Calculations on gallium(III) fluoride (GaF3) [R-3c] with vdW-DF3-opt2 yield a volume of 11.5 A^3/atom. In the lab, GaF3 (R-3c) shows a volume of 11.77 Å³/atom (293 K, diffraction).
With PBE0, we obtain for C15 Co2Ta a formation energy of -0.03 eV atom⁻¹.
Calculations on type-a potassium trifluorocuprate(II) with PBE+D3 yield a volume of 13.6 A^3/atom. Measurements on it find a volume of 13.48 Å³/atom (diffraction).
Calculations on corundum-type Nb2Co4O9 with PBE0 yield a calculated band-gap energy of 4.19 eV.
With GGA-PBEsol, we obtain for bixbyite-type dithulium trisulfide (remark: 4f levels left out) a calculated band-gap energy of 2.07 eV. Experimentally, Tm2S3 (cubic) has a band gap of 2.43 eV.
With PBE0, we obtain for SrHfO3 [Pnma] a formation energy of -3.48 eV atom⁻¹. As measured, SrHfO3 (Pnma) has a formation enthalpy of -426.26 kcal/mol, or -3.6969 eV/atom (298 K).
With HSE, we obtain for tetragonal sodium tetrathiophosphate a top Γ-point phonon frequency ν_max with the long-range dipole-dipole (LO-TO) correction of 579 cm^-1.
Calculations on Na2Zn3Se4O12 [C2/c] (r²SCAN-relaxed geometry) with HSE yield a calculated band-gap energy of 5.12 eV.
With revPBE, we obtain for B33 ZrNi [Cmcm] a lattice parameter a of 3.317 Å, a unit cell dimension b of 10.053 Å and a cell length c of 4.098 Å. When it is measured, a = 3.262, b = 9.972, c = 4.103 Å (orthorhombic Cmcm, 300 K, powder XRD, on the paper's own axes).
With GGA-PBE, we obtain for defect chalcopyrite zinc selenogallate a calculated band-gap energy of 1.39 eV. In experiments on it, the band gap is 2.2 eV (defect chalcopyrite, 298 K, approximate).
Calculations on Sc5Si3 [P6_3/mcm] with LDA yield a formation energy of -0.83 eV atom⁻¹. Experimentally, it has a formation enthalpy of -719.1 kJ/mol (solute-solvent drop calorimetry at 1473 K).
Calculations on C15 TaV2 [Fd-3m] with vdW-DF3-opt2 yield a bulk modulus of 206 GPa. In experiments on it, the bulk modulus is 194 GPa (C15, 298 K).